{"compound": "Na2PPt", "space_group": "#63", "method": "DFT (r2SCAN)", "energy of formation [eV per atom]": -0.6}
{"compound": "Ag3O3Tl", "space_group": "#12", "method": "DFT (r2SCAN)", "volume [Å³ per atom]": 16}
{"compound": "CaO3Ti", "space_group": "#161", "method": "DFT (r2SCAN)", "volume [Å³ per atom]": 11, "expt.": "CaO3Ti (Pnma): volume = 11.18 Å³/atom (298 K, diffraction)"}
{"compound": "Pa2O4S", "space_group": "R-3m", "system": "start: r²SCAN", "method": "GW (G₀W₀@r²SCAN)", "calculated band gap [eV]": 3.0}